{"formula": "Al3N4Sc", "sg": "P-43m, no. 215", "xc": "GGA-PBE", "low-frequency dielectric constant": 10.1, "expt.": "Sc0.25Al0.75N (alloy, wurtzite, P63mc): static permittivity = 22 (film, along c, 300 K, capacitance-voltage)"}
{"formula": "OsPt2", "sg": "Immm, no. 71", "xc": "GGA-PBE", "bulk modulus [GPa]": 300}
{"formula": "GeSeSnTe", "case": "two-dimensional structure, uniaxially strained in-plane by +1.6%, normal to a shortest lattice vector, remaining dimensions unchanged", "xc": "DFT-LDA", "strain energy per atom [meV atom⁻¹]": 0.982, "σ_2D (uniaxial, tensile positive) [N/m]": 0.467}
{"formula": "CuAu-ordered AlGaN2", "case": "under biaxial strain of -1% in the (001) plane", "xc": "r2SCAN+D3(BJ)", "remark": "without LO-TO splitting", "highest optical phonon frequency at Γ [cm⁻¹]": 730}
{"formula": "CrNbO6PbSr", "sg": "F-43m, no. 216", "xc": "MACE-MPA-0 (machine-learned potential)", "arithmetic mean of the Voigt and Reuss shear moduli [GPa]": 81.21, "Young's modulus (Voigt–Reuss–Hill average) [GPa]": 208.7, "elastic constant C11 [GPa]": 270.2, "elastic constant C12 [GPa]": 107.8, "elastic constant C44 [GPa]": 81.22}
{"formula": "Mn5Se8", "sg": "C2/m, no. 12", "xc": "DFT-LDA", "remark": "doubtful: it includes the strain energy of another functional's geometry", "ΔE_f [eV/atom]": -0.34}
{"formula": "LiNiZn2", "sg": "Fm-3m, no. 225", "xc": "MACE-MPA-0 (machine-learned potential)", "ΔE_f [eV/atom]": -0.25}
{"formula": "Mo2ReSe8W", "sg": "Pmm2, no. 25", "case": "under biaxial strain of -1% in the (010) plane", "xc": "PBE+D3(BJ)", "lattice constant a [Å]": 3.219, "lattice parameter b [Å]": 12.81, "c lattice constant [Å]": 5.615, "density [g/cm3]": 8.562, "average nearest-neighbor distance [Å]": 2.516, "min. W–1NN distance [Å]": 2.522}
{"formula": "Co7Fe8Pd", "sg": "P4/mmm, no. 123", "xc": "GGA-PBE", "density [g/cm3]": 8.515, "average nearest-neighbor distance [Å]": 2.469, "lattice constant a [Å]": 2.812, "c lattice constant [Å]": 23.81, "average Pd-site bond length (8 nearest neighbors) [Å]": 2.687}
{"formula": "In2ScAlO4", "sg": "P-3m1", "xc": "SevenNet-0 (machine-learned potential)", "arithmetic mean of the Voigt and Reuss shear moduli [GPa]": 34.84, "Young's modulus (Voigt–Reuss–Hill average) [GPa]": 93.29, "elastic constant C11 [GPa]": 168.0, "elastic constant C12 [GPa]": 86.02, "elastic constant C13 [GPa]": 26.56, "elastic constant C33 [GPa]": 255.4}
{"formula": "vacancy-ordered double perovskite I6PdRb2", "case": "uniaxial strain ∥ [111]: +1.5%", "xc": "PET-OMat-S (machine-learned potential)", "volume [Å³ per atom]": 42.0, "expt.": "unstrained I6PdRb2 (Fm-3m): volume = 38.87 Å³/atom (diffraction)"}
{"formula": "Hf2O8TaW", "sg": "Cmmm, no. 65", "xc": "DFT-LDA", "remark": "doubtful", "DOS within ~0.4 eV of E_F [states/eV per atom]": 0.505}
{"formula": "CdCl2", "sg": "Pnnm, no. 58", "xc": "SCAN", "volume [Å³ per atom]": 24.6, "expt.": "CdCl2 (R-3m): volume = 24.94 Å³/atom (diffraction)"}
{"formula": "BiO4Sb", "sg": "P-4m2, no. 115", "case": "at a pressure of 5 GPa", "xc": "GGA-PBEsol", "DOS within ~0.2 eV of E_F [states/eV per atom]": 0.186}
{"formula": "GeN4Si2", "sg": "Imma, no. 74", "case": "shear strain of +1.12% between the [010] and [001] directions", "xc": "GGA-PBEsol", "strain energy per atom [meV atom⁻¹]": 0.996, "shear stress [GPa]": 3.212}
{"formula": "Hf2N4WZr", "sg": "P2/m, no. 10", "xc": "r2SCAN+rVV10", "remark": "doubtful: it includes the strain energy of another functional's geometry", "ΔE_f [eV/atom]": -1.57}